## MoP (P6̄m2)
DFT-PBE results
volume: 14.5 A^3/atom
experiment: volume 14.35 Å³/atom (diffraction)

## In₃N₄Y (R3̄m)
DFT-PBE results
volume: 13.7 A^3/atom

## Sb₂Te₃ (Pnma)
PET-OMAD-S+D3(BJ) (machine-learned potential) results
minimum optical phonon frequency ω_min at the Γ point (imaginary modes negative): 24.97 cm^-1

## C₂N₃Nb₃Zr₂ (I4mm), (100) plane strained biaxially by +3%, remaining dimensions unchanged
RPBE results
density of states N(E) averaged over approximately EF ± 0.2 eV: 0.392 states/eV per atom

## CdO₂Zn (P3m1)
BLYP results
elastic stiffness constant C44: 24.62 GPa
VRH Poisson's ratio: 0.361
longitudinal sound velocity vl (polycrystalline): 4.820 km s⁻¹
vt (polycrystal): 2.247 km s⁻¹
Debye temperature ΘD from the average sound velocity: 305.2 K

## α-Li₃N, +1% [0001] uniaxial strain
DFT-r2SCAN results
calculated lowest direct band-gap energy E_dir: 1.544 eV

## NbTaS2Se2 (P3m1), +1.5% biaxial strain in the (0001) plane
DFT-r2SCAN results
density of states N(E) averaged over approximately EF ± 0.2 eV: 0.820 states/eV per atom

## BaFe₂O₆Zr (P4/mmm)
rigid-ion Morse (force field) results
elastic stiffness constant C11: 221.3 GPa
elastic stiffness constant C12: 191.4 GPa
elastic stiffness constant C13: 97.96 GPa
elastic stiffness constant C33: 312.1 GPa
elastic stiffness constant C44: -161.4 GPa

## Hf2ZrSnO8 (P1), +2.4% uniaxial strain along [001], other dimensions held
DFT-r2SCAN results
remark: doubtful
hole effective mass mh* harmonically averaged over directions: 1.949 m₀

## S₄TiZr (R3̄m)
DFT-PBE results
density of states N(E) averaged over approximately EF ± 0.2 eV: 0.427 states/eV per atom

## IrRu (P4/mmm)
DFT-PBE results
minimum optical phonon frequency ω_min at the Γ point (imaginary modes negative): 148.9 cm^-1

## In2GaAlO6 (R3), at 6 GPa
PBE+D3 results
hole effective mass mh* harmonically averaged over directions: 1.967 m₀

## GeHfO₆Zn₂ (R3)
DFT-PBE results
formation enthalpy: -2.02 eV atom⁻¹

## Bi₄GeTe₇ (P3̄m1)
rev-vdW-DF2 results
formation enthalpy: -0.21 eV atom⁻¹
experiment: formation enthalpy -231.7 kJ/mol (298 K, EMF)

## GeO₈Si₂W (Pm)
PET-OMAD-S (machine-learned potential) results
minimum optical phonon frequency ω_min at the Γ point (imaginary modes negative): 147.0 cm^-1

## MoO₆W, sheet, in-plane εxx = εyy = +1.5%
DFT-r2SCAN results
remark: doubtful
E_vac − E_CBM: 7.18 eV

## orthorhombic tridymite (O₂Si) (C222₁), -2% (001) biaxial strain
DFT-HSE06 results
calculated lowest direct band-gap energy E_dir: 7.410 eV
experiment: unstrained O2Si (P42/mnm): optical gap 8.75 eV (single crystal, 290 K, optical absorption threshold)

## CuPd₃Sn₄ (P3̄m1)
DFT-PBE results
incompressibility: 96 GPa

## CaHf₂O₆Sr (Amm2)
DFT (LDA) results
remark: without LO-TO splitting
highest phonon wavenumber at q = 0 (without LO–TO splitting): 839 cm^-1

## CGe₇ (P4̄3m)
DFT-PBEsol results
remark: without LO-TO splitting
highest phonon wavenumber at q = 0 (without LO–TO splitting): 489 cm^-1

## HfSe₂Te₂Zr, sheet, in-plane εxx = εyy = +3.6%
DFT-PBE results
remark: doubtful
ionization potential: 4.97 eV

## HfSe₈SnW₂ (C2/m), in the unit cell of W₂HfSnS₈
DFT-PBE results
density of states N(E) averaged over approximately EF ± 0.4 eV: 0.447 states/eV per atom

## Sc2SeTe2 (R-3m)
DFT (LDA) results
incompressibility: 36 GPa

## BInN₂ (P4̄m2), uniaxially strained by +1.5% along [110], zero transverse strain
DFT (LDA) results
remark: without LO-TO splitting
highest phonon wavenumber at q = 0 (without LO–TO splitting): 884 cm^-1

## CuAu-ordered GaInP₂
DFT-PBE results
calculated band gap Eg: 0.68 eV
experiment: GaInP2 (phase not stated): band gap 1.86 eV (lattice-matched to GaAs; varies with ordering)

## cubic F₃Fe (Pm3̄m), +0.8% (001) biaxial strain
PET-OMat-S (machine-learned potential) results
ΔE vs. the undeformed cell: 1.519 meV atom⁻¹
average of the two in-plane principal stresses (tension taken as positive): 2.004 GPa

## cubic perovskite CaO₃Sn
DFT-PBE results
incompressibility: 148 GPa
experiment: CaO3Sn (Pnma): bulk modulus 163 GPa

## rhombohedral BaO₃Ti, -0.8% (101̄0) biaxial strain
DFT-PBE results
remark: doubtful
hole effective mass mh* harmonically averaged over directions: 1.276 m₀

## O₈Pb₂TeW (I4̄)
LAK results
volume: 15.7 A^3/atom

## Ge₂N₄Si (P2₁/m), -2.4% (010) biaxial strain
DFT-PBE results
remark: doubtful
ΔE vs. the undeformed cell: 20.41 meV atom⁻¹

## GaS (R3m)
PBE+D3(BJ) results
theoretical density: 3.894 g cm⁻³
⟨dNN⟩: 2.356 Å
cell parameter a: 3.608 Å
c-axis length: 23.09 Å
mean bond length between the S site and its 3 nearest neighbours: 2.356 Å
experiment: a = 3.601, c = 23.38 Å (3-layer polytype, powder, X-ray diffraction); GaS (hexagonal (lamellar), P63/mmc): density 3.86 g/cm³

## HfO₄Zr (Cmmm)
PW91 results
calculated band gap Eg: 3.51 eV